First-principles data

DFT (PBE) run on ordered Zr₀.₅Ti₀.₅O₂ (space group P2₁2₁2), (0 1 0) surface, t_film = 10.3 Å finished: electron affinity χ = 3.80 eV
HSE06 hybrid DFT run on In2 N1 P1 (space group Pmc2₁), (1 1 0) surface, t_film = 16.6 Å finished: electron affinity χ = 4.59 eV
r2SCAN meta-GGA run on ordered Hf₀.₅Zr₀.₅O₂ (space group Pc), (0 1 0) surface, t_film = 10.1 Å finished: electron affinity χ = 3.43 eV
HSE06@PBE run on In1 Li1 O2 (space group I4₁/amd), (1 1 0) surface, t_film = 4.6 Å finished: electron affinity χ = 3.71 eV
DFT (PBE) run on ordered In₀.₅Al₀.₅N, (112̄0)-oriented slab, around 8 Å in thickness, indices relative to the ordered structure's axes, outermost In exchanged for Sc finished: electron affinity χ = 2.23 eV
HSE06@PBE run on Ga1 In1 O3 (space group R3c), (112̄0) surface, t_film = 7.9 Å finished: electron affinity χ = 5.26 eV
DFT (PBE) run on Ge1 Si5 (space group P3m1), (112̄0) surface, H-capped slab of thickness 5.8 Å finished: electron affinity χ = 3.28 eV
DFT-LDA run on 2H-WSSe, 2D sheet, 1-layer-thick film (remark: doubtful) finished: electron affinity χ = 4.34 eV
r2SCAN meta-GGA run on Cs1 I3 (space group Pnma), (0 0 1) surface, t_film = 15.7 Å finished: electron affinity χ = 4.04 eV
DFT (PBE) run on In2 Mg1 N4 Ti1 (space group P6̄m2), (112̄0) surface, t_film = 3.5 Å finished: electron affinity χ = 3.51 eV
HSE06 hybrid DFT run on α-GeS, 2D sheet, 1-layer-thick film finished: electron affinity χ = 3.04 eV; vs experiment: GeS (Pnma): electron affinity 4.11 eV (photoemission ionisation energy minus band gap)
r2SCAN meta-GGA run on A-type Sc₂O₃, (0001) surface, t_film = 5.6 Å finished: electron affinity χ = 2.95 eV
PW91 run on As1 I1 Mg2 (space group R3m), (112̄0) surface, t_film = 11.2 Å finished: electron affinity χ = 3.74 eV
vdW-DF-cx run on Al1 Li1 S2 (space group R3m), (112̄0) surface, t_film = 9.4 Å finished: electron affinity χ = 3.89 eV
DFT (PBEsol) run on Ga1 S1, 2D sheet finished: electron affinity χ = 3.80 eV
DFT (PBE) run on Be3 Cd1 S2 Te2 (space group R3m), (112̄0) surface, t_film = 5.9 Å finished: electron affinity χ = 3.96 eV
DFT-LDA run on Li2 Mo1 O6 Zr1 (space group R3̄), (112̄0) surface, t_film = 7.6 Å finished: electron affinity χ = 5.07 eV
DFT (PBE) run on Ge1 Pb1 Se4 Sn2, 2D sheet (remark: doubtful) finished: electron affinity χ = 3.22 eV
DFT (PBEsol) run on O3 Y2 (space group R3̄c), (0001) surface, t_film = 15.2 Å finished: electron affinity χ = 1.11 eV; vs experiment: O3 Y2 (Ia-3): electron affinity 1.84 eV
revPBE run on Pt1 S2, V_Pt⁰ in a sheet, 36 atoms/cell finished: electron affinity χ = 5.60 eV
DFT-LDA run on rock-salt LiCl (space group Fm-3m), (110) surface, 16.1 Å film finished: electron affinity χ = 1.73 eV
DFT (PBEsol) run on Bi1 Sb1 Se1 Te2, Sb_Bi⁰ in a sheet, 35 atoms/cell (remark: doubtful) finished: electron affinity χ = 3.69 eV
HSEsol run on F4 Na1 Y1, (112̄0)-oriented slab, ~8 Å thick ({110} of the parent cubic lattice), outermost Y replaced by Tl finished: electron affinity χ = 3.79 eV
r2SCAN meta-GGA run on AlH3 (space group R-3c), (11-20) surface, 4.4 Å film finished: electron affinity χ = 3.16 eV